{"formula": "chalcopyrite AgGaSe2", "sg": "I-42d", "case": "Ge substituting for Se, 25% Ge", "xc": "TM", "computed widest gap near the Fermi level [eV]": 0.255, "computed gap between filled and empty levels [eV]": 0.255, "experiment": "undoped AgGaSe2 (I-42d): band gap = 1.7 eV (optical absorption edge)"}
{"formula": "Ta3TiC2Sn2", "sg": "P3m1", "case": "neutral carbon vacancy (next to 6 Ta), 32-atom cell, from the pure elements", "xc": "DFT (LDA)", "remark": "doubtful: it includes the strain energy of another functional's geometry", "formation energy [eV]": 2.3}
{"formula": "Ti3MoCo2", "sg": "P4/mmm", "xc": "EAM (force field)", "elastic constant C44 [GPa]": 87.33, "Poisson's ratio (Hill average)": 0.334, "longitudinal speed of sound in a polycrystal [km/s]": 5.616, "transverse speed of sound in a polycrystal [km/s]": 2.807, "elastic Debye temperature [K]": 379.2}
{"formula": "ZrCu2Ga", "sg": "Fm-3m", "case": "(110) surface, 6.5 Å film", "xc": "DFT-HSE06", "density of states within about 0.2 eV of the Fermi level [states/eV per atom]": 0.407}
{"formula": "CuRhAl3", "sg": "P3m1", "xc": "DFT-HSE06", "remark": "doubtful: it includes the strain energy of another functional's geometry", "energy of mixing from Cu2Al3 and Rh2Al3 in the P-3m1 structure [meV/atom]": -130.4}
{"formula": "WPt2Ge3", "sg": "Pmc2_1", "case": "neutral germanium vacancy (next to 2 Ge, 5 Pt and 1 W), 24-atom cell, from the pure elements", "xc": "DFT-PBEsol", "formation energy [eV]": 2.6}
{"formula": "Y3Pt2AgIn3", "sg": "P-62m", "xc": "TM", "density of states within about 0.2 eV of the Fermi level [states/eV per atom]": 0.532}
{"formula": "Nb4Al2CN", "sg": "P-3m1", "xc": "PET-OMat-S (machine-learned potential)", "elastic constant C44 [GPa]": 126.6, "Poisson's ratio (Hill average)": 0.268}
{"formula": "SrCaCr2O8", "sg": "I-4m2", "case": "neutral chromium vacancy (site 2 of 2), 36-atom cell", "xc": "DFT-HSE06", "mean outward shift of the defect site's first shell of neighbours [Å]": -0.367, "largest shift of a host atom [Å]": 0.374}
{"formula": "Ag2Te3Mo3O16", "sg": "C2", "case": "neutral O vacancy (site 6 of 8), 24-atom cell, from the pure elements", "xc": "LAK", "remark": "doubtful: it includes the strain energy of another functional's geometry", "formation energy [eV]": 2.9}
{"formula": "BaPdIn", "sg": "C2/m", "case": "(010) surface, 4.7 Å film", "xc": "r²SCAN+SOC", "remark": "doubtful: it includes the strain energy of another functional's geometry", "surface energy [J/m²]": 0.8}
{"formula": "Ga3Al3N4P2", "sg": "P-4m2", "case": "C substituting for P, 1 in 8", "xc": "r²SCAN+D3(BJ)-ATM", "remark": "doubtful", "net spin moment of the cell [μB]": 0.329, "largest spin moment on one atom [μB]": 0.066}
{"formula": "HgZn3S3Te", "sg": "P3m1", "xc": "DFT-HSE06", "computed band gap [eV]": 0.7}
{"formula": "Nb7Mo5", "sg": "Cmmm", "case": "substitutional vanadium on the molybdenum site (next to 4 Mo and 4 Nb), 1 in 10", "xc": "DFT-HSE06", "density of states within about 0.4 eV of the Fermi level [states/eV per atom]": 0.754}
{"formula": "Pb4Sn4Se2Te3S3", "sg": "Pm", "xc": "sX-LDA", "remark": "doubtful: the gap is so narrow that the bands may be crossed or inverted", "computed band gap [eV]": 0.1}
{"formula": "YZrBi", "sg": "I4/mmm", "case": "(100) surface, 4.3 Å film", "xc": "r²SCAN+SOC", "computed band gap [eV]": 0.0}
{"formula": "MgCuAs", "sg": "P63mc", "case": "(10-10) surface, 10.6 Å film", "xc": "r²SCAN+rVV10", "remark": "doubtful", "work function [eV]": 4.5}
{"formula": "Ge2C", "sg": "I4_1/amd", "xc": "DFT-HSE06", "density of states within about 0.2 eV of the Fermi level [states/eV per atom]": 0.051}
{"formula": "W3MoC4", "sg": "Imm2", "case": "(100) surface, 7.2 Å film", "xc": "DFT-PBEsol", "surface energy [J/m²]": 4.1}
{"formula": "Sc3PtAu2In3", "sg": "P31m", "case": "Zn substituting for In, 1 in 9", "xc": "DFT-r2SCAN", "density of states within about 0.4 eV of the Fermi level [states/eV per atom]": 0.482}
{"formula": "Ca2Ir2GaSi", "sg": "P4mm", "case": "neutral antisite silicon on the gallium sublattice, 24-atom cell, from the pure elements", "xc": "DFT-PBEsol", "formation energy [eV]": -0.7}
{"formula": "LiTaCoGa", "sg": "F-43m", "case": "(110) surface, 6.2 Å film", "xc": "DFT-PBEsol", "work function [eV]": 3.6}
{"formula": "LiNb3O8", "sg": "Cmcm", "case": "substitutional platinum on the lithium site, 1 in 4", "xc": "PET-OMat-S (machine-learned potential)", "substitution energy [eV]": 4.5}
{"formula": "Hf5Pt3", "sg": "P6_3/mcm", "case": "neutral antisite hafnium on the platinum sublattice, 32-atom cell, Pt-rich", "xc": "MS-PBEl", "remark": "doubtful: it includes the strain energy of another functional's geometry", "formation energy [eV]": 4.9}